According to r2SCAN+rVV10, Sr3SnI2 in C2/c has a volume of 39.5 Å³ per atom.

According to r²SCAN, ZnBeS2 (zinc beryllium sulfide) in Pna21, #33 has a volume of 16.8 Å³ per atom.

According to GGA-PBEsol, Ti2Ag3CO2 in R-3m, #166 has a volume of 12.8 Å³ per atom.

At the r²SCAN level, HfTiSn2O6 in R3 shows a volume of 17.0 Å³ per atom.

According to GGA-PBEsol, CuZnSe2 (copper zinc selenide) in R3m, #160 has a volume of 20.9 Å³ per atom.

According to r²SCAN, La2HgO4 (lanthanum mercury oxide) in P-3m1, #164 has a volume of 18.8 Å³ per atom.

At the r2SCAN+rVV10 level, trifluorosulfonium tetrafluoroborate ((SF3)(BF4)) in P213, #198 (spin polarization neglected) shows a volume of 12.7 Å³ per atom. In the lab, (SF3)(BF4) (Pnma) shows a volume of 13.77 Å³/atom (diffraction).

At the r²SCAN level, Ca8Cr3RhV4O24 in P-1, #2 shows a volume of 10.7 Å³ per atom.

At the r²SCAN level, Ba3Zn2Ge4 (barium zinc germanide) in P-62m, #189 shows a volume of 27.5 Å³ per atom.

At the r²SCAN level, Li8Mg3CdSi4Te16 in P-4 shows a volume of 30.9 Å³ per atom.

According to r2SCANh, HgZnSi2As3P in Pc has a volume of 21.9 Å³ per atom.

At the HSE level, Tl2Ag2Mo9Se11 (thallium silver molybdenum selenide) in C2/c, #15 shows a volume of 22.0 Å³ per atom.